Simulation summary

## Nb₂Si (space group I4/mcm)
PET-MAD-S 1.6 (machine-learned potential) results
volume: 16.4 Å³/atom

## Mn2C (space group I4/mcm)
r2SCAN meta-GGA results
volume: 9.4 Å³/atom

## HfZr2N (space group C2)
r2SCAN meta-GGA results
volume: 18.0 Å³/atom

## MgInBr₃ (space group Pm-3m)
SevenNet-0 (machine-learned potential) results
volume: 30.4 Å³/atom
experiment: MgInBr3 (Pnma): volume = 28.69 Å³/atom (diffraction)

## KBaBi (space group F-43m)
r2SCAN+D4 results
volume: 48.5 Å³/atom

## Hf4Nb4ZnIn (space group Cmmm)
HSE06 hybrid DFT results
volume: 19.7 Å³/atom

## Li₃Cl₂At (space group Imm2), +2.4% (001) biaxial strain
r2SCAN meta-GGA results
volume: 24.9 Å³/atom

## Al₂S₃ (aluminium sulfide) (space group Imm2)
DFT (PBEsol) results
volume: 21.3 Å³/atom

## SrCa2Ag2Zn (space group C2/m)
DFT (PBEsol) results
volume: 25.4 Å³/atom

## B₇P₂As₃Sb₂ (space group R3m)
GFN1-xTB (tight binding) results
volume: 13.7 Å³/atom

## Y₂SH₄ (space group R-3m)
r2SCAN meta-GGA results
volume: 11.9 Å³/atom

## RbCdIrH₆ (space group F-43m)
HSE06 hybrid DFT results
volume: 11.8 Å³/atom

## WRu2Zn (space group Fm-3m), at 5 GPa
HSE06 hybrid DFT results
volume: 13.7 Å³/atom

## SrMgO₂ (space group I4₁/amd)
PET-OMat-S (machine-learned potential) results
volume: 14.0 Å³/atom

## HfSnSe₄ (space group P2/m)
DFT-LDA results
volume: 24.3 Å³/atom

## SnO (stannous oxide) (space group Pca2₁)
rVV10 results
volume: 20.2 Å³/atom
experiment: SnO (P4/nmm): volume = 17.46 Å³/atom (diffraction)